Simulation summary

* cubic aluminium nitride [F-43m, no. 216]: LAK (remark: doubtful: it includes the strain energy of another functional's geometry) enthalpy of formation -1.59 eV/atom; vs experimental value: AlN (P63mc): formation enthalpy = -318 kJ/mol (298 K, Kubaschewski thermochemical tables)
* WRuN [P4/nmm], neutral N vacancy, 24-atom cell, from the pure elements: GGA-PBEsol formation enthalpy 0.67 eV
* orthorhombic V2SeS [Pmmn, no. 59]: GGA-PBEsol theoretical band gap 0.00 eV
* MnCoAl2 intermetallic, (110) thin film, thickness of about 8 Å, with substitution of the outermost Al by Sn: GGA-PBEsol WF 4.35 eV
* orthorhombic nickel gallium antimonide (Ni2GaSb) [Pmn21, no. 31], (100) facet, thickness t = 7.3 Å: GGA-PBEsol surface energy σ 1.36 J/m2
* trigonal In6P3SbAs2 [P31m, no. 157]: GFN1-xTB (tight binding) bulk modulus B 59 GPa
* monoclinic tantalum niobium nitride (Ta2NbN3) [Cm, no. 8], C-on-N substitution (C_N) (next to 1 Nb and 5 Ta), 5.56% C substitution: GGA-PBEsol (remark: doubtful) density of states within about 0.4 eV of the Fermi energy 0.159 states/eV per atom
* SnSi [Pmma]: LDA V/N 25.6 Å³ per atom
* hexagonal In2Bi intermetallic [P-6m2, no. 187], (11-20) facet, thickness t = 8.1 Å: LDA WF 3.95 eV
* rhombohedral indium aluminum oxide (InAlO3) [R3c, no. 161], (11-20) facet, thickness t = 10.4 Å: HSE theoretical band gap 3.21 eV
* VWSi4 [Cmmm], (010) surface, 3.9 Å film: r²SCAN WF 4.43 eV
* monoclinic aluminium monoselenide [C2/m, no. 12], two-dimensional structure, number of layers: 3: rev-vdW-DF2 direction-averaged hole mass mh (harmonic mean) 1.075 m_e
* L10 CuNi [P4/mmm]: GGA-PBEsol V/N 10.8 Å³ per atom
* trigonal MoWSe3Te [P3m1, no. 156], neutral vacancy on the Se sublattice (V_Se) (site 5 of 6), 36-atom cell, μi = μi(pure element): rev-vdW-DF2 formation enthalpy 3.34 eV
* monoclinic SnHfSe2Te2 [Pm, no. 6], neutral antisite Sn on the Te sublattice (Sn_Te) (next to 2 Hf and 1 Sn), 24-atom cell, μi = μi(pure element): r2SCAN+D3(BJ) formation enthalpy 0.68 eV
* triclinic copper(II) metavanadate [P-1, no. 2], (100) facet, thickness t = 3.5 Å: GGA-PBEsol surface energy σ 0.29 J/m2
* K4Sb3 [Cmcm]: PBE+D3(BJ) V/N 38.9 Å³ per atom
* trigonal HfSTe [P3m1, no. 156], two-dimensional structure, number of layers: 3: LDA+SOC density of states within about 0.2 eV of the Fermi energy 0.244 states/eV per atom
* tetragonal Mg2Zn intermetallic [I4/mmm, no. 139], (101) facet, thickness t = 9.3 Å: GGA-PBE theoretical band gap 0.00 eV
* tetragonal AuTl2 intermetallic [I4/mcm, no. 140], (101) facet, thickness t = 11.4 Å: GGA-PBE (remark: doubtful) density of states within about 0.2 eV of the Fermi energy 0.374 states/eV per atom
* rhombohedral GaAlNP [R3m, no. 160], neutral vacancy on the P sublattice (V_P), supercell size: 28 atoms: GGA-PBEsol (remark: doubtful) net spin magnetization integrated over the cell 0.926 Bohr magnetons
* tetragonal lithium metaaluminate [P41212, no. 92], neutral vacancy on the Al sublattice (V_Al), supercell size: 32 atoms: PBE+D3(BJ) theoretical largest spacing between adjacent energy levels near the Fermi level 4.069 eV, theoretical HOMO-LUMO energy gap ΔEHL 0.458 eV
* tetragonal silicon(IV) sulfide: PET-OMat-S (machine-learned potential) V/N 23.3 Å³ per atom; vs experimental value: volume = 21.34 Å³/atom (diffraction)
* monoclinic Y2GeSiO7 [Cm, no. 8]: GW (G₀W₀@PBE) theoretical band gap 6.52 eV
* L12 In3Y, (111) facet, thickness t = 10.7 Å: LDA WF 3.96 eV
* monoclinic hafnium titanium sulfide (Hf2TiS6) [C2/m, no. 12], two-dimensional structure, number of layers: 2: LDA (remark: doubtful: the cells may differ in a second way, such as a distortion that only some of them made, so their differences needn't come from the stated change) direction-averaged hole mass mh (harmonic mean) 0.203 m_e
* CaYAsS [P4/mmm]: GGA-PBEsol lowest zone-center optical phonon frequency (negative if imaginary) 107.3 cm-1
* WC-type niobium(III) nitride, (11-20) facet, thickness t = 7.4 Å: GGA-PBE mean nearest-neighbour (NN) spacing 2.148 Å, z_max − z_min of the slab's atomic positions 5.727 Å, shortest interatomic distance 2.057 Å
* orthorhombic Pb3C2Sn [C2221, no. 20]: GGA-PBEsol V/N 24.6 Å³ per atom
* trigonal TiPBr [P3m1, no. 156], two-dimensional structure, number of layers: 2: r2SCAN+D3(BJ) mean nearest-neighbour (NN) spacing 2.493 Å, vertical distance between the top and bottom atoms 9.100 Å, mean spacing of neighbouring layers 6.092 Å
* monoclinic Cd3ZnLaNaP4 [Pm, no. 6]: PET-MAD-S 1.6 (machine-learned potential) enthalpy of formation -0.65 eV/atom
* MnP-type NiSi [Pnma]: r²SCAN V/N 11.9 Å³ per atom; vs experimental value: volume = 12.15 Å³/atom (diffraction)